orthorhombic Na2CdBrCl3 in Amm2 by DFT (PBEsol) -> shear modulus (VRH average) 10.34 GPa, Young's modulus (Voigt–Reuss–Hill average) 26.03 GPa, maximum phonon frequency at Γ (simulation cell) 211.5 cm^-1, ΔH_mix relative to Na2CdBr4 (Cmmm) and Na2CdCl4 (Cmmm) -4.265 meV atom⁻¹, ν (Hill average) 0.259, polycrystalline P-wave velocity 3.146 km/s
orthorhombic SnAl2O4 in Ama2 by DFT (r2SCAN) -> calculated width of the largest electronic gap close to EF 4.070 eV, calculated HOMO-LUMO gap 4.070 eV
orthorhombic Ga7AsSb6 in Imm2, S substituting for Sb (S(Sb)) (site 3 of 3), 1 in every 12 substituted by DFT-LDA (remark: doubtful: it includes the strain energy of another functional's geometry) -> ΔE_sub -0.31 eV
ZrTi6N7 in I4/mmm by PET-OMat-S (machine-learned potential) -> shear modulus (VRH average) 148.4 GPa, Young's modulus (Voigt–Reuss–Hill average) 374.9 GPa, C11 458.0 GPa, C12 200.8 GPa, C13 137.7 GPa, C33 508.8 GPa
NaCl-type CdS by hybrid DFT (HSE06) -> calculated electronic band gap 1.23 eV [measured: CdS (phase not stated): band gap = 2.42 eV (direct, bulk)]
(10-10)-oriented rhombohedral Bi2AsTe surface in R-3m, 7.8 Å thick film by DFT-LDA (remark: doubtful: it includes the strain energy of another functional's geometry) -> E_surf 0.50 J/m^2
tetragonal Ir4Co in I4/m by SevenNet-l3i5 (machine-learned potential) -> shear modulus (VRH average) 114.2 GPa, Young's modulus (Voigt–Reuss–Hill average) 305.5 GPa, C11 441.5 GPa, C12 239.3 GPa, C13 268.8 GPa, C33 384.4 GPa
half-Heusler LuPtSb by DFT (PBEsol) -> formation energy -1.18 eV per atom
orthorhombic HfPd in Cmcm, Pt substituting for Pd (Pt(Pd)), 1 in every 12 substituted by AM05 -> electronic density of states near the Fermi level (within about 0.4 eV) 0.693 states/eV per atom
(001)-oriented tetragonal FeAl3 surface in P42/mnm, 9.4 Å thick film by DFT (r2SCAN) -> nearest-neighbor distance averaged over all atoms 2.327 Å, film thickness (nucleus to nucleus) 8.847 Å, minimum atomic pair distance r_min 2.299 Å
1T-SnSe2, W substituting for Sn (W(Sn)), 1 in every 9 substituted by r2SCAN+rVV10 -> ΔE_sub 1.03 eV
orthorhombic ordered PbS0.5Se0.5 in Fmmm by r2SCAN+rVV10 -> calculated electronic band gap 0.62 eV [measured: PbS0.5Se0.5 (alloy, Fm-3m): band gap = 0.33 eV (300 K)]